First-principles data

According to PET-OMat-S (machine-learned potential), CaF2-type Ga2Pt has a G_VRH of 19.67 GPa, a VRH Young's modulus of 55.11 GPa, a C11 of 114.2 GPa, a C12 of 81.93 GPa, a C44 of 22.45 GPa and a Voigt-Reuss-Hill Poisson ratio ν_VRH of 0.401.

At the MACE-MPA-0 (machine-learned potential) level, SnHfPb2O6 (space group P4/mmm) shows a G_VRH of 79.31 GPa, a VRH Young's modulus of 203.9 GPa, a C11 of 265.8 GPa, a C12 of 119.1 GPa, a C13 of 94.68 GPa and a C33 of 277.8 GPa.

According to MACE-MPA-0 (machine-learned potential), L12 TiPt3 (space group Pm-3m) has a G_VRH of 112.0 GPa, a VRH Young's modulus of 292.4 GPa, a C11 of 370.4 GPa, a C12 of 190.7 GPa, a C44 of 129.8 GPa and a Voigt-Reuss-Hill Poisson ratio ν_VRH of 0.305.

At the PBE+D3(BJ) level, orthorhombic SiS2 shows a G_VRH of 7.55 GPa, a VRH Young's modulus of 19.71 GPa and a Voigt-Reuss-Hill Poisson ratio ν_VRH of 0.305.

At the GFN1-xTB (tight binding) level, B1 PbSe shows a G_VRH of 48.84 GPa, a VRH Young's modulus of 125.4 GPa, a C11 of 289.7 GPa, a C12 of 0.47 GPa, a C44 of 18.66 GPa and a Voigt-Reuss-Hill Poisson ratio ν_VRH of 0.284. Measurements on it find a shear modulus of 26.2 GPa (isotropic average of measured elastic constants), a Young's modulus of 65.2 GPa (rock salt, ultrasonic sound velocity), a C11 of 123.7 GPa (300 K), a C12 of 19.3 GPa (rock salt, 298 K), a C44 of 15.9 GPa (rock salt, 298 K) and a Poisson's ratio of 0.29 (rock salt, ultrasonic sound velocity).

According to SevenNet-l3i5 (machine-learned potential), Sn4Ag3Au (space group P2/m) has a G_VRH of 10.12 GPa, a VRH Young's modulus of 28.74 GPa, a Voigt-Reuss-Hill Poisson ratio ν_VRH of 0.420, a longitudinal sound velocity vl (polycrystalline) of 2.917 km/s, an isotropic aggregate VS of 1.083 km/s and a Debye temperature from elastic wave velocities of 127.0 K.

At the PET-OMat-S (machine-learned potential) level, In3AlAs3Bi (space group Amm2) shows a G_VRH of 21.56 GPa, a VRH Young's modulus of 55.71 GPa, a Voigt-Reuss-Hill Poisson ratio ν_VRH of 0.292, a longitudinal sound velocity vl (polycrystalline) of 3.652 km/s, an isotropic aggregate VS of 1.981 km/s and a Debye temperature from elastic wave velocities of 210.8 K.

According to PET-OMat-S (machine-learned potential), RuCo (space group P4/mmm) has a G_VRH of 135.4 GPa, a VRH Young's modulus of 339.3 GPa, a C11 of 410.7 GPa, a C12 of 85.28 GPa, a C13 of 181.1 GPa and a C33 of 348.4 GPa.

According to PET-OMat-S (machine-learned potential), ZrSiGe2 (space group Amm2) has a G_VRH of 38.36 GPa, a VRH Young's modulus of 99.86 GPa, a Voigt-Reuss-Hill Poisson ratio ν_VRH of 0.301, a longitudinal sound velocity vl (polycrystalline) of 5.083 km/s, an isotropic aggregate VS of 2.710 km/s and a Debye temperature from elastic wave velocities of 326.6 K.

At the PBE+D3 level, wurtzite SiC (initial structure: wurtzite) shows a G_VRH of 187.7 GPa, a VRH Young's modulus of 437.8 GPa, a C11 of 504.4 GPa, a C12 of 105.1 GPa and a C13 of 51.65 GPa. When SiC (phase not stated) is measured, the shear modulus is 170 GPa (ceramic, sintered plate, average of nine points, ultrasonic pulse-echo). When SiC (α, P63mc) is measured, the Young's modulus is 414 GPa (ceramic).

At the PET-MAD-S 1.6 (machine-learned potential) level, WGe2SiO8 (space group Immm) shows a G_VRH of 141.0 GPa and a VRH Young's modulus of 355.5 GPa.

According to LDA, CdI2-type MgBr2 (space group P-3m1) has a G_VRH of 14.13 GPa, a VRH Young's modulus of 35.63 GPa, a C11 of 65.11 GPa, a C12 of 18.13 GPa and a C13 of 10.91 GPa.

At the MACE-MPA-0 (machine-learned potential) level, Mg3Al2SnO8 (space group Cm) shows a G_VRH of 70.79 GPa, a VRH Young's modulus of 185.2 GPa, a Voigt-Reuss-Hill Poisson ratio ν_VRH of 0.308, a longitudinal sound velocity vl (polycrystalline) of 7.978 km/s, an isotropic aggregate VS of 4.201 km/s and a Debye temperature from elastic wave velocities of 628.0 K.

At the GGA-PBE level, SrAs2O6 (space group P-31m) shows a G_VRH of 58.07 GPa, a VRH Young's modulus of 148.2 GPa, a C11 of 259.3 GPa, a C12 of 98.58 GPa and a C13 of 49.71 GPa.

According to EAM (force field), Pd has a G_VRH of 49.33 GPa, a VRH Young's modulus of 136.5 GPa, a C11 of 232.6 GPa, a C12 of 175.6 GPa and a C44 of 71.23 GPa. Experiment gives it a shear modulus of 44 GPa (ultrasonic pulse-echo overlap), a Young's modulus of 121 GPa (isotropic mean value), a C11 of 227.1 GPa (single crystal, 300 K), a C12 of 176.04 GPa (fcc, single crystal, 300 K, adiabatic) and a C44 of 71.37 GPa (single crystal, 293 K, ultrasonic).

According to PBEsol+U, cubic TiPbO3 has a G_VRH of 99.05 GPa, a VRH Young's modulus of 252.3 GPa, a C11 of 322.5 GPa, a C12 of 117.7 GPa and a C44 of 96.87 GPa. In the lab, it shows a C11 of 234 GPa (cubic paraelectric, 783 K) and a C44 of 62 GPa (cubic paraelectric, 783 K). In the lab, TiPbO3 (P4mm) shows a Young's modulus of 81 GPa (298 K).